DFT results

## t-lanthanum vanadate
HSE06 results
highest vibration at Γ, without the longitudinal shift, in HSE06: 909 cm⁻¹
strength of the strongest infrared line in HSE06: 2900 km/mol per formula unit
strength per volume of all the infrared lines in HSE06: 67.77 km/mol per Å³
share of the strongest infrared line in the strength of all, in HSE06: 47 %
frequency of the strongest infrared line in HSE06: 783 cm⁻¹
measured: LaVO4 (monazite, P21/c): highest zone-centre phonon = 881 cm⁻¹ (infrared)

## CsLi2BS3 in Pnma, No. 62
HSE06+D3 results
highest vibration at Γ, without the longitudinal shift, in HSE06: 913 cm⁻¹
scattering efficiency of the strongest Raman line above 50 cm⁻¹ in HSE06: 182.1 10⁻⁹ per cm and steradian
share of the strongest Raman line in the spectrum's area, in HSE06: 28 %
scattering efficiency of all the Raman lines above 50 cm⁻¹, longitudinal ones aside, in HSE06: 648.1 10⁻⁹ per cm and steradian

## Fe4Ti2O9 in Cc
HSE06 results
highest vibration at Γ, without the longitudinal shift, in HSE06: 751 cm⁻¹
scattering efficiency of the strongest Raman line above 50 cm⁻¹ in HSE06: 3418.3 10⁻⁹ per cm and steradian
scattering efficiency of all the Raman lines above 50 cm⁻¹, longitudinal ones aside, in HSE06: 37765.0 10⁻⁹ per cm and steradian
share of the strongest Raman line in the spectrum's area, in HSE06: 9 %
frequency of the strongest Raman line in HSE06: 140 cm⁻¹

## Ag2MgGeTe4 in I-42m, No. 121
HSE06 results
highest vibration at Γ, without the longitudinal shift, in HSE06: 252 cm⁻¹
strength of the strongest infrared line in HSE06: 701 km/mol per formula unit
strength per volume of all the infrared lines in HSE06: 4.50 km/mol per Å³
share of the strongest infrared line in the strength of all, in HSE06: 61 %
frequency of the strongest infrared line in HSE06: 213 cm⁻¹

## NiTeO4 in P21/c
HSE06 results
highest vibration at Γ, without the longitudinal shift, in HSE06: 797 cm⁻¹
strength of the strongest infrared line in HSE06: 616 km/mol per formula unit
strength per volume of all the infrared lines in HSE06: 62.85 km/mol per Å³
share of the strongest infrared line in the strength of all, in HSE06: 15 %

## Fe7Ti5O18 in P1, No. 1
HSE06 results
highest vibration at Γ, without the longitudinal shift, in HSE06: 728 cm⁻¹
scattering efficiency of the strongest Raman line above 50 cm⁻¹ in HSE06: 11062.2 10⁻⁹ per cm and steradian
scattering efficiency of all the Raman lines above 50 cm⁻¹, longitudinal ones aside, in HSE06: 61175.2 10⁻⁹ per cm and steradian
share of the strongest Raman line in the spectrum's area, in HSE06: 18 %
frequency of the strongest Raman line in HSE06: 113 cm⁻¹

## zinc sulphide (ZnS) in P6_222, No. 180
HSE06+D3 results
highest vibration at Γ, without the longitudinal shift, in HSE06: 351 cm⁻¹
share of the strongest infrared line in the strength of all, in HSE06: 50 %
strength of the strongest infrared line in HSE06: 353 km/mol per formula unit
strength per volume of all the infrared lines in HSE06: 20.36 km/mol per Å³
frequency of the strongest infrared line in HSE06: 278 cm⁻¹
measured: ZnS (F-43m): highest zone-centre phonon = 277 cm⁻¹ (Raman scattering at room temperature)

## germane (GeH4) in P2_12_12_1, No. 19
HSE06+D3 results
highest vibration at Γ, without the longitudinal shift, in HSE06: 2192 cm⁻¹
share of the strongest infrared line in the strength of all, in HSE06: 18 %
strength of the strongest infrared line in HSE06: 231 km/mol per formula unit
strength per volume of all the infrared lines in HSE06: 20.18 km/mol per Å³
frequency of the strongest infrared line in HSE06: 786 cm⁻¹